DFT results

TaTiC (space group P3m1) by PBEsol (remark: doubtful: the cell is unstable against strain in DFT) => second-order elastic constant C$_{11}$ 424.5 GPa, second-order elastic constant C$_{12}$ 104.3 GPa, second-order elastic constant C$_{13}$ 92.13 GPa, second-order elastic constant C$_{33}$ 392.6 GPa, second-order elastic constant C$_{44}$ -64.27 GPa
Nb$_{4}$Fe$_{4}$SbAs$_{3}$ (space group P$\bar{4}$3m) by PBEsol => hole effective mass (harmonic mean over directions) 0.942 m₀, Voigt–Reuss–Hill shear modulus 98.14 GPa, E$_{Hill}$ 253.2 GPa, max. Γ phonon freq. (computed cell) 361.6 1/cm, alloy formation enthalpy from the F$\bar{4}$3m parent compounds NbFeSb and NbFeAs 27.07 meV/atom, polycrystalline Poisson's ratio ν (Hill average) 0.290
rutile stannic oxide, under biaxial strain of -0.5% in the (001) plane by MS2 => hole effective mass (harmonic mean over directions) 1.425 m₀
NaSbF$_{6}$ (sodium hexafluoroantimonate(V)) (space group Fm$\bar{3}$m), at 6 GPa by r2SCAN => effective mass of electrons 0.83 m₀
B2 rhodium aluminide by LDA => density of states N(E) averaged over approximately E$_{F}$ ± 0.2 eV 0.252 states/eV per atom, average Fermi velocity 5.364 10⁵ m/s, intraband plasma frequency ω$_{p}$ (isotropic average) 4.981 eV, product of resistivity and electron mean free path, averaged over directions 16.83 10⁻¹⁶ Ω m²
B2 cobalt monoaluminide (space group Pm$\bar{3}$m) by PBE (remark: doubtful) => density of states N(E) averaged over approximately E$_{F}$ ± 0.4 eV 0.422 states/eV per atom
rock-salt ZrN (space group Fm-3m) by LDA => volume 11.6 Å³/atom [expt.: volume = 11.99 Å³/atom (diffraction)]
hexagonal diamond Si (space group P63/mmc), +1.6% uniaxial strain along [11-20] by rSCAN => theoretical VBM–CBM gap 0.36 eV [expt.: unstrained Si (4-layer polytype, P63/mmc): band gap = 1.2 eV (optical transmission)]